Simulation summary

compound & symmetry & system & functional & remark & result & experiment \\
\hline
MgHfZn2 & Fm-3m & - & PBEsol & without LO-TO splitting & highest zone-center phonon 256 cm-1 & - \\
Hf-Rh-Zn-Ga compound Hf$_{3}$Rh$_{6}$Zn$_{2}$Ga & Immm & - & r2SCAN & - & formation energy -0.92 eV/atom & - \\
potassium sodium antimonide (KNa$_{2}$Sb) & R3m & - & WC & - & volume 35.9 Å³/atom & - \\
ordered Ba$_{0.5}$Ca$_{0.5}$N$_{6}$ & Pm & - & vdW-DF & doubtful & hole mass (harmonic mean over directions) 6.438 m_e & - \\
Zn5Ag3Al4 & Cm & - & SevenNet-l3i5 (machine-learned potential) & - & elastic Debye temperature 197.5 K & - \\
Ti2Rh & I4/mmm & - & LDA & - & density of states within about 0.2 eV of the Fermi level 0.512 states/eV per atom; mean Fermi velocity 3.879 10⁵ m/s & - \\
ordered Rb$_{0.5}$K$_{0.5}$NaSe & P4mm & - & SevenNet-0 (machine-learned potential) & - & volume 31.2 Å³/atom & - \\
wurtz-stannite Ag$_{2}$CdSiS$_{4}$ & - & +1.6% biaxial strain in the (010) plane & PET-OMAD-S+D3(BJ) (machine-learned potential) & - & lowest optical phonon at the zone centre (negative if imaginary) 32.73 cm⁻¹ & - \\
Ba2Mg2As2O & I4/mmm & - & PBEsol & doubtful: the gap is so narrow that the bands may be inverted & electron effective mass 0.13 m_e & - \\
zinc-blende SiGe & F-43m & at 1.5 GPa & PBEsol & - & volume 20.9 Å³/atom & - \\
ScPd2Ga & P63/mmc & - & r2SCAN & - & resistivity from phonons at 300 K (in the basal plane) 19.56 μΩ cm; resistivity from phonons at 300 K (along c) 40.24 μΩ cm; electron-phonon coupling constant λ 0.515; electrons' mean free path at 300 K 4.921 nm & - \\
rubidium iodide (RbI$_{2}$) & C2/m & on the lattice of CsI2 & r2SCAN & without LO-TO splitting & highest zone-center phonon 163 cm-1 & - \\
TaTi$_{3}$C$_{2}$N$_{2}$ & I4/mmm & - & r²SCAN+D3(BJ) & - & volume 10.0 Å³/atom & - \\
ZnZr2N & R3m & - & PET-OMat-S (machine-learned potential) & - & formation energy -0.99 eV/atom & - \\
RbCuTe & P63/mmc & - & HSE03 & - & calculated band gap 1.33 eV & - \\
B3 magnesium selenide & - & +2.25% biaxial strain in the (111) plane, other dimensions held & QSGW & - & calculated band gap 4.70 eV & unstrained MgSe (zinc blende, F-43m): band gap 4.05 eV (300 K) \\
ordered AuInS$_{1.5}$Se$_{0.5}$ & C2 & - & r2SCAN & - & formation energy -0.46 eV/atom & - \\
orthorhombic nickel monosilicide & Pnma & +1% biaxial strain in the (100) plane & HSE06 & - & lowest optical phonon at the zone centre (negative if imaginary) 155.4 cm⁻¹ & - \\
Cu$_{2}$CdSiS$_{2}$Te$_{2}$ & C2 & +2% uniaxial strain along [001] & HSE06 & - & calculated smallest direct gap 1.604 eV; energy relative to the unstrained cell 1.399 meV/atom; uniaxial stress, positive in tension 0.970 GPa & - \\
Ni2Ag5 & C2/m & - & r2SCAN & - & mean distance from the Ni site to its 12 nearest neighbours 2.756 Å & - \\
ZrIn2 & Fddd & - & OFR2 & - & formation energy -0.16 eV/atom & ZrIn2 (I41/amd): formation enthalpy -114.6 kJ/mol (298 K, drop solution calorimetry in liquid aluminium) \\
scandium rhodium copper silicide (ScRhCuSi$_{2}$) & I-4m2 & - & r2SCAN & - & density 5.944 g/cm³; mean distance to the nearest neighbour 2.452 Å; lattice constant a 3.864 Å; lattice constant c 10.01 Å; mean distance from the Sc site to its 16 nearest neighbours 3.062 Å & - \\
ordered In$_{1.25}$Ga$_{0.25}$Al$_{0.5}$O$_{3}$ & P1 & +3% biaxial strain in the (100) plane & PET-OMAD-S (machine-learned potential) & - & volume 11.9 Å³/atom & - \\
vanadium palladium copper sulfide (V$_{2}$PdCuS$_{4}$) & P-3m1 & - & PBEsol & - & elastic constant C33 468.4 GPa; elastic constant C44 25.12 GPa; Poisson's ratio (Hill average) 0.309; longitudinal speed of sound in a polycrystal 5.955 km/s; transverse speed of sound in a polycrystal 3.132 km/s; elastic Debye temperature 420.7 K & - \\